Calculated properties

## GeSe [P63/mmc], under biaxial strain of -1.2% in the (10-10) plane
HSE06 hybrid DFT results
mean atomic volume: 22 Å^3/atom
expt.: unstrained GeSe (Pnma): volume 22.57 Å³/atom (diffraction)

## Cu2Ag5 [I4/mmm]
rMS-RPBEl results
mean atomic volume: 16 Å^3/atom

## CsGaCl3 [Pm-3m], started as P1
SevenNet-0 (machine-learned potential) results
mean atomic volume: 28 Å^3/atom

## Rb2Cu2TiS4 [P42/mcm], +1% biaxial strain in the (001) plane
PET-OMat-S (machine-learned potential) results
mean atomic volume: 24 Å^3/atom
expt.: unstrained Rb2Cu2TiS4 (P42/mcm): volume 22.95 Å³/atom (153 K, diffraction)

## TaWMo3 [Cm], -2.4% biaxial strain in the (001) plane
r2SCAN meta-GGA results
mean atomic volume: 16 Å^3/atom

## ScCrO4 [Cmcm]
GGA-PBEsol results
mean atomic volume: 13 Å^3/atom

## In5Au3Ag3Pd [P3m1]
r2SCAN meta-GGA results
mean atomic volume: 22 Å^3/atom

## Zn2CuSr2Sb3 [P63/mmc], pressure: 0.5 GPa
GGA-PBEsol results
mean atomic volume: 26 Å^3/atom

## CoFeSi [Pnma], pressure: 10 GPa
CHGNet 0.3.0 (machine-learned potential) results
mean atomic volume: 10 Å^3/atom

## In3Rh2 [P-3m1]
HSE12s results
mean atomic volume: 19 Å^3/atom

## FeCo2Sn [P4/mmm]
r2SCAN meta-GGA results
mean atomic volume: 13 Å^3/atom

## Co3Cu3Al2 [Amm2]
EAM (force field) results
mean atomic volume: 13 Å^3/atom

## TiNiCoTa [F-43m]
MS2 results
remark: doubtful: the cells may be in different spin or electronic states, so their differences needn't come from the stated change
mean atomic volume: 14 Å^3/atom

## Sn2CaSrO6 [P4/mmm]
HSE06 hybrid DFT results
mean atomic volume: 13 Å^3/atom

## Zn3P2O8 [P-1], -1.5% axial strain in the [010] direction
r²SCAN+D4 results
mean atomic volume: 11 Å^3/atom
expt.: unstrained Zn3P2O8 (C2/c): volume 12.80 Å³/atom (diffraction)

## Pt5Ag3 [Amm2], +0.5% biaxial strain in the (001) plane
PET-OMat-S (machine-learned potential) results
mean atomic volume: 16 Å^3/atom

## ZrSrTeO6 [P312]
N12 results
mean atomic volume: 15 Å^3/atom

## Mg4Au4Pt [I4/mmm]
GGA-PBEsol results
mean atomic volume: 17 Å^3/atom

## InAl4As4Sb [R3m], -0.5% biaxial strain in the (0001) plane
MACE-MPA-0 (machine-learned potential) results
mean atomic volume: 25 Å^3/atom

## BiPd2Te [P-6m2], -2.4% axial strain in the [1-100] direction
r2SCAN meta-GGA results
mean atomic volume: 22 Å^3/atom

## Co2LiSi [Fm-3m]
HSEsol results
mean atomic volume: 10 Å^3/atom

## YLiCs2I6 [Fm-3m]
HSE06 hybrid DFT results
mean atomic volume: 43 Å^3/atom

## Cu6Ni [C2/m], -1.5% axial strain in the [010] direction
HSE06 hybrid DFT results
mean atomic volume: 12 Å^3/atom

## Mg7CdO8 [P3m1]
GGA-PBEsol results
mean atomic volume: 12 Å^3/atom

## Hf2CrZn [P4/mmm]
GGA-PBEsol results
mean atomic volume: 17 Å^3/atom

## CuHfSi2 [P4/nmm]
GGA-PBEsol results
mean atomic volume: 15 Å^3/atom

## V2Mo2C3 [R3m], pressure: 8 GPa
GGA-PBEsol results
mean atomic volume: 10 Å^3/atom

## Al4In2As3P3 [P3m1]
GGA-PBEsol results
mean atomic volume: 23 Å^3/atom

## Ba9Ge4O [I4/m], +1% uniaxial strain along [001]
HSE06 hybrid DFT results
mean atomic volume: 37 Å^3/atom

## Bi2Ba4O [I4mm]
GGA-PBEsol results
mean atomic volume: 36 Å^3/atom

## ScSi2 [Cmcm]
GGA-PBEsol results
mean atomic volume: 16 Å^3/atom
expt.: ScSi2 (P6/mmm): volume 14.97 Å³/atom (diffraction)

## Au3Mg [I4/mmm], -1% uniaxial strain along [001]
GGA-PBEsol results
mean atomic volume: 17 Å^3/atom
expt.: unstrained Au3Mg (Cmcm): volume 16.92 Å³/atom (diffraction)